stishovite (SiO$_{2}$) (space group P4$_{2}$/mnm, #136) | HSE06 hybrid DFT | calculated band gap: 7.66 eV [lab value: optical gap = 8.75 eV (single crystal, 290 K, optical absorption threshold)]
magnesium indium aluminum sulfide (MgInAlS$_{4}$) (space group P4$_{1}$22, #91), (103) face | r2SCAN+rVV10 | surface energy: 0.81 J/m^2
NbO$_{2}$Cl (space group P4/n, #85) | r2SCAN meta-GGA | shear modulus: 12 GPa | modulus of elasticity: 33 GPa
tantalum nitride (TaN) (space group P6$_{3}$/mmc, #194), (20-21) face | r2SCAN meta-GGA | surface energy: 2.52 J/m^2
Sc$_{17}$Mo$_{3}$TcO$_{35}$F(001) (space group P1, #1) | r2SCAN meta-GGA | surface energy: 0.85 J/m^2
actinium boride (AcB$_{6}$) (space group P-6m2, #187) | r2SCAN meta-GGA (remark: the magnetic order is undecided) | site magnetic moment (max.): 0.07 μB | magnetization: 0.04 T | magnitude of the spin polarization at the Fermi level: 2 %
Zn$_{2}$I$_{3}$F (space group Cmc2$_{1}$, #36) | HSE06 hybrid DFT | net spin moment: 0.00 μB/atom
calcium hafnium oxide (Ca$_{2}$HfO$_{4}$) (space group Pmc2$_{1}$, #26) | r2SCAN+U, scaled to measurement | Mn²⁺ luminescence energy from r2SCAN+U: 2.36 eV